First-principles data

compound; space group; case; method; remark; result; measured
Sc6MgZnO2; Fm-3m; +1.6% biaxial strain in the (110) plane; r2SCAN+D3(BJ); -; "electronic density of states near the Fermi level (within about 0.2 eV) 0.488 states/eV per atom; energy relative to the unstrained structure 6.168 meV atom⁻¹; average of the two in-plane principal stresses (tension taken as positive) 3.555 GPa"; -
IrAg2CuAl4; P3m1; +1.5% biaxial strain in the (0001) plane, other dimensions held; BEEF-vdW; -; "electronic density of states near the Fermi level (within about 0.2 eV) 0.251 states/eV per atom; energy relative to the unstrained structure 6.105 meV atom⁻¹; average of the two in-plane principal stresses (tension taken as positive) 3.881 GPa"; -
AgS2TaO7; Cmcm; -; r2SCAN+D3(BJ); -; "lattice parameter along the a axis 10.80 Å; length of lattice vector b 7.693 Å; c 7.166 Å; crystallographic density D_x 5.184 g/cm3; mean nearest-neighbour (NN) spacing 1.687 Å"; -
HfTi2VO8; C222; +1.6% biaxial strain in the (100) plane, other dimensions held; PBEsol; -; magnetic moment 0.08 μB/atom; -
AgAlO2; P6_3/mmc; -1.2% biaxial strain in the (11-20) plane; TPSS; -; V/N 11.0 Å3/atom; unstrained AgAlO2 (P63/mmc): volume = 11.09 Å³/atom (diffraction)
Cu2ZnGeTe3Se; Amm2; Cm order with 42% unlike pairs; BEEF-vdW; doubtful: it includes the strain energy of another functional's geometry; energy relative to the Cm ordering with 50% unlike pairs 6.728 meV atom⁻¹; -
Mg2Al2Te5; P-3m1; -; rev-vdW-DF2; doubtful; CBM effective mass 0.14 mₑ; -
kesterite Cu2ZnSnSe4; -; +4.5% shear strain between [100] and [001]; BLYP+D3; -; "energy relative to the unstrained structure 5.104 meV atom⁻¹; shear stress τ 1.554 GPa"; -